[DFT-PBEsol] Fe3Co3Zn2C2 [P4mm], +1% biaxial strain in the (001) plane: lattice constant a = 3.743 Å, lattice constant c = 7.383 Å, density = 8.012 g/cm³, mean distance to the nearest neighbour = 2.005 Å, shortest distance from C to its first shell of neighbours = 1.835 Å, longest distance from C to its first shell of neighbours = 1.872 Å
[DFT-PBE] Fe3NiB4 [Pm, monoclinic], under biaxial strain of +2.4% in the (010) plane: lattice constant a = 4.089 Å, lattice constant b = 2.895 Å, lattice constant c = 5.544 Å, density = 6.818 g/cm³, mean distance to the nearest neighbour = 1.960 Å, shortest distance from Fe to its first shell of neighbours = 2.118 Å
[DFT-r2SCAN] MoPtNiAl3 [Amm2], -1.2% uniaxial strain along [100]: lattice constant a = 3.438 Å, lattice constant b = 3.931 Å, lattice constant c = 12.23 Å, density = 8.655 g/cm³, mean distance to the nearest neighbour = 2.596 Å, shortest distance from Mo to its first shell of neighbours = 2.611 Å
[DFT-PBE] Ta2NbSi6 [C222, orthorhombic]: lattice constant a = 4.807 Å, lattice constant b = 8.329 Å, lattice constant c = 6.600 Å, density = 7.834 g/cm³, mean distance to the nearest neighbour = 2.583 Å, shortest distance from Nb to its first shell of neighbours = 2.614 Å
[DFT-PBEsol] RhCo [R-3m, rhombohedral]: lattice constant a = 2.607 Å, lattice constant c = 12.51 Å, density = 10.95 g/cm³, mean distance to the nearest neighbour = 2.572 Å, shortest distance from Rh to its first shell of neighbours = 2.572 Å, longest distance from Rh to its first shell of neighbours = 2.607 Å
[DFT-PBEsol] CdO [F-43m]: lattice constant a = 5.073 Å, density = 6.532 g/cm³, mean distance to the nearest neighbour = 2.197 Å, shortest distance from O to its first shell of neighbours = 2.197 Å, longest distance from O to its first shell of neighbours = 2.197 Å; vs observed: CdO (rock salt, Fm-3m): density 8.2386 g/cm³ (300 K, X-ray density)
[DFT-PBEsol] ZnSiN2 [P3m1, trigonal]: lattice constant a = 3.044 Å, lattice constant c = 5.210 Å, density = 4.826 g/cm³, mean distance to the nearest neighbour = 1.781 Å
[DFT-PBEsol] PbZrO3 [Amm2, orthorhombic], pressure: 3 GPa: lattice constant a = 4.088 Å, lattice constant b = 5.832 Å, lattice constant c = 5.937 Å, density = 8.127 g/cm³, mean distance to the nearest neighbour = 2.086 Å, shortest distance from Zr to its first shell of neighbours = 2.005 Å; vs observed: PbZrO3 (Pbam) at ambient pressure: density 8.3 g/cm³; PbZrO3 (Amm2): a = 4.134, b = 5.89, c = 5.897 Å (diffraction, on the paper's own axes)
[DFT-PBE] ordered MnSe0.5Te0.5 [P-6m2, hexagonal], under biaxial strain of +2.4% in the (0001) plane: lattice constant a = 4.015 Å, lattice constant c = 6.219 Å, density = 6.053 g/cm³, mean distance to the nearest neighbour = 2.764 Å, shortest distance from Te to its first shell of neighbours = 2.849 Å, longest distance from Te to its first shell of neighbours = 2.849 Å
[PBE+U] Sr4MnSn3O12 [P4/mmm, tetragonal]: lattice constant a = 4.074 Å, lattice constant c = 16.20 Å
[DFT-r2SCAN] MoV3O8 [Cm, monoclinic]: lattice constant a = 12.32 Å, lattice constant b = 3.698 Å, lattice constant c = 6.417 Å, density = 4.564 g/cm³, mean distance to the nearest neighbour = 1.809 Å, β of the conventional cell = 110.4 °
[DFT-PBEsol] Ba2ZrPbO6 [P4/mmm], -2% uniaxial strain along [110]: lattice constant a = 4.215 Å, lattice constant c = 8.472 Å, density = 7.384 g/cm³, mean distance to the nearest neighbour = 2.262 Å, shortest distance from O to its first shell of neighbours = 2.068 Å, longest distance from O to its first shell of neighbours = 2.168 Å
[r²SCAN+rVV10] Ge3Bi2Te6 [R3m, rhombohedral], under biaxial strain of -0.5% in the (0001) plane: lattice constant a = 4.223 Å, lattice constant c = 65.06 Å, density = 6.949 g/cm³, mean distance to the nearest neighbour = 2.934 Å, shortest distance from Te to its first shell of neighbours = 2.807 Å, longest distance from Te to its first shell of neighbours = 3.269 Å; vs observed: unstrained Ge3Bi2Te6 (R3m): density 7.15 g/cm³ (directly measured density); unstrained Ge3Bi2Te6 (R3m): a = 4.273 Å (powder X-ray diffraction)
[DFT-r2SCAN] AlBAsSb [R3m], -0.75% biaxial strain in the (0001) plane: lattice constant a = 3.841 Å, lattice constant c = 19.74 Å, density = 4.630 g/cm³, mean distance to the nearest neighbour = 2.328 Å, shortest distance from B to its first shell of neighbours = 2.279 Å, longest distance from B to its first shell of neighbours = 2.303 Å
[DFT-PBE] Al4Ga3As7 [R3m, rhombohedral], R3m site ordering, fraction of unlike pairs = 14%: lattice constant a = 4.059 Å, lattice constant c = 69.56 Å, density = 4.224 g/cm³, mean distance to the nearest neighbour = 2.484 Å
[DFT-r2SCAN] Sc2Cd3SnO8 [Cm]: lattice constant a = 18.43 Å, lattice constant b = 3.363 Å, lattice constant c = 6.381 Å, density = 5.726 g/cm³, mean distance to the nearest neighbour = 2.085 Å, β of the conventional cell = 98.81 °